Simulation summary

wurtzite MgTe (P63mc) by HSE => computed minimum vertical band gap 3.278 eV; vs experiment: band gap = 3.49 eV (β, wurtzite, direct)
Rb4NaAgLi2Te4 (I-42m) by TPSSh => computed minimum vertical band gap 2.550 eV
C2H5O3Re (P21/c, monoclinic), under 4.5 GPa by HSE06+D3 => computed minimum vertical band gap 4.802 eV
MgBeZn4Se6 (P3m1) by LDA => computed minimum vertical band gap 1.390 eV
SnCd3Si2O8 (C2/m, monoclinic) by PBEsol+U => computed minimum vertical band gap 1.642 eV
lithium metatantalate (LiTaO3) (Pnma, orthorhombic), under 12 GPa by HSE => computed minimum vertical band gap 4.803 eV; vs experiment: LiTaO3 (R3c) at ambient pressure: smallest direct gap = 4.9 eV (298 K)
cubic PSN (Fm-3m, cubic) by GGA-PBEsol => computed minimum vertical band gap 2.517 eV; vs experiment: Pb2ScNbO6 (alloy, Pm-3m): band gap = 3.2 eV (optical absorption edge)
Al3GaSbAs3 (P3m1, trigonal) by M06 => computed minimum vertical band gap 1.255 eV
KPbBr3 (R-3c) by DD-RSH-CAM => computed minimum vertical band gap 3.880 eV
CsICl6 (R-3, rhombohedral), -1.5% biaxial strain parallel to (0001) by DD-RSH-CAM => computed minimum vertical band gap 4.491 eV, optical transition energy (median) 6.884 eV
Ta2Y3N5O2 (I4/mmm, tetragonal) by LC-ωPBE => computed minimum vertical band gap 6.699 eV
HgZnMg2SSe3 (Pm, monoclinic), under 1 GPa by HSE => computed minimum vertical band gap 1.900 eV, harmonic mean of the directional hole effective masses 0.376 m_e